Computed values

Calculations on Sn$_{3}$ZnEu$_{2}$ (P6$_{3}$/mmc, #194) with r2SCAN meta-GGA (remark: the magnetic order is undecided) yield a magnetic moment of 0.00 μB per atom.
With r2SCAN meta-GGA, we obtain for AuSrO$_{2}$ (C2/m, #12) a density of 8.31 g/cm³, an energy above competing phases of 47 meV/atom and a cohesive energy of 4.39 eV/atom.
With r2SCAN meta-GGA, we obtain for Ti$_{3}$HfO$_{8}$ (P$\bar{1}$, #2) a bulk modulus of 147 GPa.
With HSE06 hybrid DFT, we obtain for ZnAgLaAs$_{2}$ (P3m1, #156) a calculated band gap of 0.76 eV.
With r2SCAN meta-GGA, we obtain for Pt$_{4}$Ti$_{3}$Sb$_{4}$ (I$\bar{4}$2m, #121) a volume of 21.3 Å³ per atom.
Calculations on CaB$_{2}$N$_{2}$H$_{10}$ (C2, #5) with the RPA on parting layers (on PBEsol's orbitals, with r2SCAN+rVV10's spacing and relaxation) yield an exfoliation energy by the RPA of 11.0 meV/Å².
Calculations on Gd$_{4}$SiI$_{5}$ (C2/m, #12) with r2SCAN meta-GGA yield a largest atomic moment of 7.12 μB, a magnetisation of 0.00 T, a size of the spin polarisation at Fermi level of 0.00 % and a lead of parallel spins over the best other order of -23 meV per magnetic atom.
Calculations on Sc$_{15}$YGe$_{32}$ (Cm, #8) with r2SCAN meta-GGA yield a volume of 18.6 Å³ per atom.
With r2SCAN meta-GGA, we obtain for a (001)-oriented surface of monoclinic NbAlO$_{4}$ a surface energy of 0.89 J/m².
With r2SCAN meta-GGA, we obtain for InSc$_{2}$S$_{4}$ (Fd$\bar{3}$m, #227) a shear modulus of 21 GPa and a Young's modulus of 55 GPa.
With r2SCAN meta-GGA, we obtain for PtSn2 (Pnnm) a mean energy of a set of vacancies of 1.66 eV.
Calculations on Ni5Ga2Sb (I4/mmm) with r2SCAN meta-GGA yield a formation energy of -0.23 eV per atom.
Calculations on a (01$\bar{1}$1)-oriented surface of AlRh$_{2}$Ge$_{2}$ (P$\bar{3}$m1, #164) with r2SCAN meta-GGA yield a work function of 4.64 eV.
Calculations on the (301) surface of Ta2Cu (I4/mcm) with r2SCAN meta-GGA yield a work function of 4.03 eV.
With r2SCAN meta-GGA, we obtain for a (001)-oriented surface of Ce$_{2}$BaO$_{4}$ (Pnma, #62) a work function of 2.72 eV.
With r2SCAN meta-GGA, we obtain for Cd$_{2}$Pt$_{3}$ (P4/m, #83) a magnetic moment of 0.00 μB per atom.
Calculations on a (01$\bar{1}$2)-oriented surface of CrF$_{3}$ (R$\bar{3}$c, #167) with r2SCAN+U yield an ionization energy of 8.29 eV.
With r2SCAN meta-GGA, we obtain for MgCo4B4 (P42/nmc) a formation energy of -0.21 eV per atom.
Calculations on W$_{23}$OsN$_{48}$ (C222, #21) with r2SCAN meta-GGA yield a magnetic moment of 0.00 μB per atom.
Calculations on Zn3Cr3O8 (R-3m) with r2SCAN+rVV10 yield a magnetic moment of 0.57 μB per atom.
Calculations on YF3 (P-3c1) with r2SCAN meta-GGA yield a magnetic moment of 0.00 μB per atom.
Calculations on a Zr$_{Pb}$ center in TiZr$_{3}$Pb$_{4}$O$_{12}$ (I4mm, #107) with the study of a defect (r2SCAN, against HSE06's band edges, with one trapped carrier's self-interaction removed) yield a defect's formation energy in mid-gap, under the growth that favours it of 0.14 eV.
With r2SCAN meta-GGA, we obtain for InPdY$_{2}$ (Fm$\bar{3}$m, #225) a bulk modulus of 78 GPa.
With r2SCAN meta-GGA, we obtain for In$_{2}$Ca$_{2}$O$_{5}$ (Pnma, #62) a calculated band gap of 1.84 eV.
With NEVPT2, we obtain for ZnMgSeS (P3m1, #156) an energy of Co²⁺'s ⁴T1(F) band of 0.775 eV and an energy of Co²⁺'s ⁴T1(P) band of 2.33 eV.
With r2SCAN+rVV10, we obtain for Pd$_{2}$AgF$_{5}$ (C2/m, #12) a density of 6.24 g/cm³, an energy above competing phases of 65 meV/atom and a cohesive energy of 3.37 eV/atom.
With r2SCAN meta-GGA, we obtain for HfNi$_{2}$Sb (P6$_{3}$/mmc, #194) a shear modulus of 19 GPa and a Young's modulus of 55 GPa.
With r2SCAN+rVV10, we obtain for Mg$_{3}$Cs$_{4}$Cl$_{10}$ (Cmce, #64) a bulk modulus of 22 GPa.
With B3LYP, we obtain for Zn$_{16}$PoO$_{15}$ (Cm, #8) a formation energy of -1.50 eV per atom.
With r2SCAN+rVV10, we obtain for ZnCu$_{2}$SiTeSe$_{3}$ (P1, #1) a bulk modulus of 70 GPa.
With r2SCAN meta-GGA, we obtain for Ni$_{3}$Zr$_{2}$P$_{3}$ (Pnma, #62) a magnetic moment of 0.00 μB per atom.
Calculations on palmierite-type Ba3Nb2O8 (R-3m) with r2SCAN meta-GGA yield a volume of 17.4 Å³ per atom. In the lab, it shows a volume of 17.29 Å³/atom (diffraction).